[DFT (r2SCAN)] L12 Ir3V: cell volume per atom = 13.9 Å³ per atom; vs observed: volume 13.85 Å³/atom (diffraction)
[HSE03] BaO4PtRb2 [I-4m2, tetragonal]: cell volume per atom = 18.8 Å³ per atom
[vdW-DF2] Ba2LuO6P [Fm-3m, cubic]: cell volume per atom = 13.6 Å³ per atom
[DFT (r2SCAN)] N3Ta2V [P-62c, hexagonal]: cell volume per atom = 10.7 Å³ per atom
[DFT-PBEsol] Cr2F2OSe2Sr2 [I4/mmm, tetragonal], at 12 GPa: cell volume per atom = 14.1 Å³ per atom
[DFT (r2SCAN)] MoRuV2 [P4/mmm, tetragonal]: cell volume per atom = 13.8 Å³ per atom
[bond-order (force field)] sphalerite-type CdSe, -1% biaxial strain in the (110) plane: cell volume per atom = 27.3 Å³ per atom; vs observed: unstrained CdSe (P63mc): volume 28.05 Å³/atom (diffraction)
[MACE-MPA-0 (machine-learned potential)] Mo5NbTi2 [C2/m, monoclinic]: cell volume per atom = 16.1 Å³ per atom
[optB88-vdW] CsCu4S3 [P4/mmm, tetragonal]: cell volume per atom = 19.1 Å³ per atom
[DFT (LDA)] BaS2 [I4/mcm, tetragonal]: cell volume per atom = 25.9 Å³ per atom; vs observed: BaS2 (C2/c): volume 29.04 Å³/atom (diffraction)
[DFT-PBEsol] Ca2CuZn6 [P-3m1, trigonal]: cell volume per atom = 17.4 Å³ per atom
[CHGNet 0.3.0 (machine-learned potential)] Ca2CuO3 [Immm]: cell volume per atom = 12.8 Å³ per atom; vs observed: volume 12.56 Å³/atom (diffraction)